DFT results

compound & symmetry & system & theory & remark & E_f [eV per atom] & measured \\
\hline
BaAu5 & P6/mmm & - & revPBE & doubtful: it includes the strain energy of another functional's geometry & -0.44 & - \\
ordered Bi2S1.5Te1.5 & C2/m, monoclinic & - & PET-MAD-S 1.6+D3(BJ) (machine-learned potential) & - & -0.35 & - \\
GeSi3C3Sn & Cm, monoclinic & - & PBEsol & - & 0.26 & - \\
Ag2ClBr & P4/nmm & - & PBE & - & -0.42 & - \\
tantalum tungsten molybdenum phosphide TaWMo2P4 & Cm, monoclinic & - & SevenNet-0 (machine-learned potential) & - & -0.66 & - \\
tantalum niobium phosphide Ta5NbP6 & P-6, hexagonal & - & PBE & - & -0.40 & - \\
6H-zinc sulfide & P6_3mc, hexagonal & starting from P63mc structure 2 & LDA & - & -0.88 & ZnS (F-43m): formation enthalpy = -206 kJ/mol (298 K, thermochemical tables) \\
TaWN2 & P-6m2 & - & PBE & - & -0.59 & - \\
wurtzite silicon carbide & - & wurtzite input cell & PBE & doubtful: it includes the strain energy of another functional's geometry & -0.23 & SiC (cubic, beta, F-43m): formation enthalpy = -65.3 kJ/mol, or -0.338 eV/atom (298.15 K) \\
PbSi4C5 & P3m1, trigonal & - & PET-OMAD-S (machine-learned potential) & - & 0.24 & - \\
intermetallic Ni3Au3Sn2 & P-6m2, hexagonal & - & PBEsol & - & -0.02 & - \\
ordered IrGe0.25Si0.75 & Pm, monoclinic & - & PBEsol & - & -0.61 & - \\
calcium cadmium germanide CaCdGe & P-62m, hexagonal & - & WC & doubtful: it includes the strain energy of another functional's geometry & -0.54 & - \\
magnesium tin oxide MgSnO2 & Amm2, orthorhombic & - & r²SCAN & doubtful: it includes the strain energy of another functional's geometry & -1.86 & - \\
niobium tungsten selenide NbWSe4 & P-3m1, trigonal & - & rSCAN & doubtful: it includes the strain energy of another functional's geometry & -0.78 & - \\
Pb3C2Ge & P3m1, trigonal & - & PBEsol & - & 1.15 & - \\